Computed values

- Cu2ZnSnSe2Te2 in C2, +1.5% uniaxial strain along [001]: SG4 density of states within about 0.2 eV of the Fermi level 0.079 states/eV per atom
- YCoGa₅ in No. 123: r²SCAN+rVV10 density of states within about 0.2 eV of the Fermi level 0.252 states/eV per atom
- CdAl₂HfO₆ in No. 187, cell parameters taken from CdGa₂HfO₆: DFT (PBEsol) density of states within about 0.2 eV of the Fermi level 0.098 states/eV per atom
- Mo3Pt2NiSi3 in P3m1: r2SCAN meta-GGA density of states within about 0.2 eV of the Fermi level 0.543 states/eV per atom, shear modulus (Hill average) 32.24 GPa, Young's modulus (Hill average) 91.49 GPa, elastic constant C11 223.6 GPa, elastic constant C12 185.2 GPa, elastic constant C13 147.8 GPa
- Ir3Te2 in R32: HSE06 hybrid DFT density of states within about 0.2 eV of the Fermi level 0.452 states/eV per atom
- TiMoS2Te2 in P-6m2: r²SCAN+rVV10 density of states within about 0.2 eV of the Fermi level 0.515 states/eV per atom
- Ta4Co in Ibam: HLE17 density of states within about 0.2 eV of the Fermi level 1.054 states/eV per atom
- TiZnAl in No. 194, uniaxially strained by -1% along [11̄00]: DFT (PBEsol) (remark: doubtful) density of states within about 0.2 eV of the Fermi level 0.508 states/eV per atom
- Re2S2SeTe in Pm: vdW-DF density of states within about 0.2 eV of the Fermi level 0.333 states/eV per atom
- La3HgO in Pm-3m: MVS density of states within about 0.2 eV of the Fermi level 0.682 states/eV per atom
- NiIrPt in No. 74, at a pressure of 4.5 GPa: DFT (PBEsol) density of states within about 0.2 eV of the Fermi level 1.521 states/eV per atom
- CuSn₂ in No. 225, cell parameters taken from IrSn₂: v2-sregTM (remark: doubtful) density of states within about 0.2 eV of the Fermi level 0.460 states/eV per atom, mean Fermi velocity 11.17 10⁵ m/s
- Al in Im-3m, at 5 GPa: AM05 density of states within about 0.2 eV of the Fermi level 0.397 states/eV per atom, mean Fermi velocity 15.96 10⁵ m/s
- YbNiIn₂ in No. 63, uniaxially strained by -2% along [010]: HSE12s density of states within about 0.2 eV of the Fermi level 0.320 states/eV per atom
- AgCuAl₃ in No. 44: WC density of states within about 0.2 eV of the Fermi level 0.339 states/eV per atom
- Heusler TiCo₂Al in No. 225, uniaxially strained by +2% along [001]: r2SCAN meta-GGA density of states within about 0.2 eV of the Fermi level 0.300 states/eV per atom, mean Fermi velocity 4.289 10⁵ m/s, spin polarisation near the Fermi level 98.57 %, largest spin moment on one atom 0.825 μB, energy relative to the unstrained cell 3.442 meV/atom, uniaxial stress, positive in tension 4.470 GPa [experiment: unstrained TiCo2Al (Fm-3m): ordered moment = 0.35 μB (for Co)]
- Pt₂Cu₂Mn in No. 166: mBEEF (remark: not the ground state) density of states within about 0.2 eV of the Fermi level 0.592 states/eV per atom, spin polarisation near the Fermi level -24.72 %, largest spin moment on one atom 3.809 μB
- Pd₃Ni₅ in No. 65: TM density of states within about 0.2 eV of the Fermi level 1.388 states/eV per atom, spin polarisation near the Fermi level -77.90 %, largest spin moment on one atom 0.824 μB
- ZnMnSi in P4/nmm: OFR2 (remark: not the ground state) density of states within about 0.2 eV of the Fermi level 0.509 states/eV per atom, spin polarisation near the Fermi level -15.86 %, largest spin moment on one atom 2.074 μB
- Sc₃Sn₃Si₂ in No. 189: MGGAC density of states within about 0.2 eV of the Fermi level 0.533 states/eV per atom
- Sc₄N in No. 64: r2SCAN meta-GGA density of states within about 0.2 eV of the Fermi level 1.715 states/eV per atom
- MgTaCo₆ in No. 123: r2SCAN meta-GGA density of states within about 0.2 eV of the Fermi level 0.487 states/eV per atom, spin polarisation near the Fermi level -76.83 %, shear modulus (Hill average) 76.86 GPa, Young's modulus (Hill average) 201.9 GPa, elastic constant C11 224.4 GPa, elastic constant C12 182.2 GPa
- MnGe₂ in No. 139: DFT-LDA density of states within about 0.2 eV of the Fermi level 0.468 states/eV per atom, mean Fermi velocity 3.351 10⁵ m/s, spin polarisation near the Fermi level 70.03 %, largest spin moment on one atom 1.065 μB
- TaMoRuRh5 in Pmm2: DFT (PBEsol) density of states within about 0.2 eV of the Fermi level 0.564 states/eV per atom